formula; symmetry; system; theory; remark; result; expt.
Cd3N2; P-3m1; -; DFT (r2SCAN); -; average DOS within approximately ±0.2 eV of the Fermi level 0.087 states/eV per atom; -
V2MoCr; No. 216; (001) biaxial strain, ε = +1.5%; DFT (r2SCAN); -; "average DOS within approximately ±0.2 eV of the Fermi level 0.908 states/eV per atom; average electron speed at the Fermi level 4.731 10⁵ m/s; energy relative to the unstrained structure 6.838 meV atom⁻¹; average in-plane stress (tensile positive) 5.631 GPa"; -
Zr2Co; No. 140; -; DFT-LDA; -; average DOS within approximately ±0.2 eV of the Fermi level 1.217 states/eV per atom; -
Ta4Nb4MnFe; No. 65; +2.4% axial strain in the [010] direction; vdW-DF-cx; -; average DOS within approximately ±0.2 eV of the Fermi level 0.780 states/eV per atom; -
Hf2MoAg; No. 123; -; DFT (PBEsol); -; "average DOS within approximately ±0.2 eV of the Fermi level 0.801 states/eV per atom; average electron speed at the Fermi level 4.089 10⁵ m/s; Hill-averaged shear modulus GH 48.49 GPa; Hill Young's modulus EH 130.6 GPa; C11 221.3 GPa; C12 127.1 GPa"; -
YCuIn; No. 12; -; vdW-DF2; -; average DOS within approximately ±0.2 eV of the Fermi level 0.706 states/eV per atom; -
CuAu-I-type MnPd; -; -; HISS; not the ground state; "average DOS within approximately ±0.2 eV of the Fermi level 0.285 states/eV per atom; spin polarization near EF -6.12 %; maximum site-projected spin moment 4.569 μB"; MnPd (CuAuI type, P4/mmm): ordered moment 4.4 μB (for Mn, 298 K, neutron diffraction)
TiTa2Si2; No. 127; -; DFT-LDA; -; average DOS within approximately ±0.2 eV of the Fermi level 0.281 states/eV per atom; -
In5As2Sb3; No. 160; -; r²SCAN+D3(BJ)+SOC; -; average DOS within approximately ±0.2 eV of the Fermi level 0.022 states/eV per atom; -
SrPd2SiAs; I4mm; -; DFT (r2SCAN); -; "average DOS within approximately ±0.2 eV of the Fermi level 0.433 states/eV per atom; unscreened plasma energy averaged over polarisation directions 4.626 eV; ħω_p,ab 4.013 eV; free-carrier plasma energy in the c direction 5.657 eV; ρ0λ averaged over transport directions 14.53 10⁻¹⁶ Ω m²; ρ0λ within the basal plane 18.05 10⁻¹⁶ Ω m²"; -
TiPtAl; No. 194; +2.4% strain along [11-20], no Poisson relaxation; r²SCAN+SOC; -; average DOS within approximately ±0.2 eV of the Fermi level 0.621 states/eV per atom; -
SrMgAu2Al2; No. 164; -; DFT (PBEsol); -; "average DOS within approximately ±0.2 eV of the Fermi level 0.358 states/eV per atom; Hill-averaged shear modulus GH 35.75 GPa; Hill Young's modulus EH 91.32 GPa; C11 152.5 GPa; C12 62.28 GPa; C13 32.31 GPa"; -
TiMo2CN2; No. 107; -; hybrid DFT (HSE06); -; average DOS within approximately ±0.2 eV of the Fermi level 0.245 states/eV per atom; -
SrIrFeB2; No. 119; -; DFT (r2SCAN); -; "average DOS within approximately ±0.2 eV of the Fermi level 0.600 states/eV per atom; spin polarization near EF -76.87 %; maximum site-projected spin moment 1.356 μB"; -
VTa2W3; No. 123; in the TiTa2W3 lattice; optB88-vdW; -; average DOS within approximately ±0.2 eV of the Fermi level 0.834 states/eV per atom; -
SrAuSb; No. 187; +0.8% axial strain in the [11-20] direction; r²SCAN+SOC; -; average DOS within approximately ±0.2 eV of the Fermi level 0.110 states/eV per atom; -
Mn2CoGe; No. 216; +1.5% axial strain in the [001] direction; DFT (PBEsol); doubtful; "average DOS within approximately ±0.2 eV of the Fermi level 0.822 states/eV per atom; average electron speed at the Fermi level 1.243 10⁵ m/s; spin polarization near EF 96.90 %; maximum site-projected spin moment 2.640 μB; energy relative to the unstrained structure 0.813 meV atom⁻¹; uniaxial stress (+ tensile, − compressive) 1.657 GPa"; -
Heusler NbCo2Al; Fm-3m; -0.8% biaxial strain in the (001) plane; DFT (PBEsol); -; "average DOS within approximately ±0.2 eV of the Fermi level 0.373 states/eV per atom; average electron speed at the Fermi level 2.989 10⁵ m/s; spin polarization near EF 44.36 %; maximum site-projected spin moment 1.008 μB; energy relative to the unstrained structure 1.635 meV atom⁻¹; average in-plane stress (tensile positive) -2.445 GPa"; unstrained NbCo2Al (Fm-3m): ordered moment 0.67 μB (for Co)
HfTaNbC3; P3m1; -; hybrid DFT (HSE06); -; average DOS within approximately ±0.2 eV of the Fermi level 0.215 states/eV per atom; -
TiAl2; Cmcm; -; TM; -; average DOS within approximately ±0.2 eV of the Fermi level 0.720 states/eV per atom; -
Mg2LaCu; F-43m; -; LAK; -; "average DOS within approximately ±0.2 eV of the Fermi level 0.524 states/eV per atom; average electron speed at the Fermi level 3.504 10⁵ m/s"; -
Mg3Zr; P4/mmm; -; DFT (PBEsol); -; "average DOS within approximately ±0.2 eV of the Fermi level 0.623 states/eV per atom; average electron speed at the Fermi level 4.839 10⁵ m/s; Hill-averaged shear modulus GH 32.42 GPa; Hill Young's modulus EH 80.66 GPa; C11 88.85 GPa; C12 34.71 GPa"; -
AlBNP; No. 25; +2.4% axial strain in the [001] direction; hybrid DFT (HSE06); -; "average DOS within approximately ±0.2 eV of the Fermi level 0.153 states/eV per atom; average electron speed at the Fermi level 8.925 10⁵ m/s"; -
Mo3Pd; No. 223; in the Nb3Pd lattice; DFT-LDA; -; average DOS within approximately ±0.2 eV of the Fermi level 1.218 states/eV per atom; -